Computed values

YZr2N3 in I4/mmm by PBEsol => B_0 232 GPa
brookite TiO2 in Pbca by r²SCANh => mean atomic volume 10.6 Å^3/atom; vs measured: volume 10.72 Å³/atom (diffraction)
(001) TiWCu surface in P4/nmm by the study of adsorption in HSE06 (starting from r²SCAN's structures) => HSE06 adsorption energy of H -0.85 eV, HSE06 adsorption energy of N -3.86 eV, HSE06 adsorption energy difference ΔE_H* − ΔE_N* 3.01 eV
(021) Dy3Cu2Ga3 surface in Cmcm by r2SCAN => work function 2.77 eV
(11-20) LaNbGe3 surface in P6_3/mmc by r²SCAN+rVV10 => surface energy per unit area 1.42 J m⁻²
Ag2SnSeS2 in Imm2, start: HSE06 by G₀W₀@HSE06 => minimum direct G0W0 band gap (HSE06 starting point) 0.75 eV, difference between the lowest direct and fundamental band gaps (E_dir − E_g) from G₀W₀ on top of HSE06 0.02 eV
Fe2Zn5 in P3m1 by r²SCAN, with faces that a learned potential relaxed and DFT didn't => E_form of a 5 nm particle from MLFF-relaxed slabs not re-relaxed in DFT 0.143 eV atom⁻¹
MgCdZn2Te4 in I-4, neutral Cd vacancy by r²SCAN+rVV10 => change in net magnetic moment per vacancy 0.00 μ_B
HfBe5 in P6/mmm by r2SCAN => density 6.11 g/cm3, signed distance to the hull of all other phases (positive above) -20 meV/atom, cohesive energy of the solid 4.49 eV atom⁻¹, Fermi-level density of states 0.25 per eV per atom; vs measured: density 6.006 g/cm³ (X-ray density)
Ca2CeO4 in Pbam by G0W0 with the Bethe-Salpeter equation (from r²SCAN) => lowest G₀W₀-BSE excitation energy at Q = 0 3.69 eV, calculated binding energy of the exciton associated with the optical gap 1.65 eV
BaThO3 in Pm-3m by r2SCAN => conduction-band density of states effective mass 0.95 m0, hole density-of-states effective mass 3.33 m0, minimum energy separation to the next conduction band for states near the CBM 0.00 eV, electron effective mass in the lightest direction 0.62 m0, heaviest principal electron mass 0.62 m0, energy separation between the CBM and the opposite-spin conduction band edge 0.00 eV
Tl2CeAg2Te4 in C2/m by r²SCAN+rVV10 => elongation of the Wulff shape 1.14, equilibrium morphology flatness 1.625, fraction of the Wulff shape covered by the predominant {hkl} family 34 %, weighted surface energy of the Wulff shape 0.40 J m⁻², energy of formation of a 5 nm nanocrystal -0.560 eV atom⁻¹, equilibrium morphology sphericity 0.87
V2WO6 in P42/mnm by HSE06 => mean atomic volume 10.6 Å^3/atom; vs measured: volume 10.54 Å³/atom (diffraction)
PbZrO4 in P2_12_12 by r2SCAN => E_form -2.32 eV atom⁻¹
AgHg2BS4 in Pmn2_1 by HSE06 => calculated minimum direct energy gap 1.64 eV, calculated electronic band gap E_g with SOC included 1.63 eV
MoPd3 in R-3m by r2SCAN => E_form -0.03 eV atom⁻¹